DFT results

compound & space group & case & experiment & functional & magnetic moment per atom [μB/atom] \\
\hline
Gd2O2Se & P-3m1 & -0.75% uniaxial strain along [0001] & - & hybrid DFT (HSE06) & 2.80 \\
tetragonal Sr2Fe2O5 (strontium iron oxide) & P4/mmm, tetragonal & spins ferromagnetic & - & DFT (r2SCAN) & 0.87 \\
rhombohedral GeMo2SnTe6 & R3, rhombohedral & -0.5% biaxial strain in the (0001) plane & - & rev-vdW-DF2 & 0.41 \\
AgSbCrO4 & Imma & - & - & DFT (r2SCAN) & 0.00 \\
ZrVS4 & P-6m2 & -0.5% biaxial strain in the (0001) plane & - & DFT (r2SCAN) & 0.17 \\
orthorhombic CdVO3 (cadmium vanadium oxide) & Cmcm, orthorhombic & started as Cmc21 & CdVO3 (Pnma): net moment = 0.2 μB/atom (roughly, at 2 K, by SQUID magnetometry, on a polycrystal) & DFT (r2SCAN) & 0.20 \\
monoclinic WTiV2O8 (tungsten titanium vanadium oxide) & Pm, monoclinic & - & - & DFT (r2SCAN) & 0.28 \\
tetragonal Fe3Co2 intermetallic & I4/mmm, tetragonal & +1.5% biaxial strain in the (001) plane & - & DFT-PBE & 2.31 \\
B2 CuTi & - & - & - & DFT (r2SCAN) & 0.48 \\
CdI2-type FeBr2 & - & -1% uniaxial strain along [11-20] & unstrained FeBr2 (P-3m1): saturation moment per atom = 1.416 μB (in a saturating field, 4.2 K, magnetization above the metamagnetic transition at 3.15 T) & rev-vdW-DF2 & 1.33 \\
rhombohedral LaBi2FeO6 (lanthanum bismuth iron oxide) & R3, rhombohedral & at 5 GPa & - & PBE0 & 0.50 \\
Hf3V2Ru2In4 & Pbam & - & - & DFT-PBE & 0.00 \\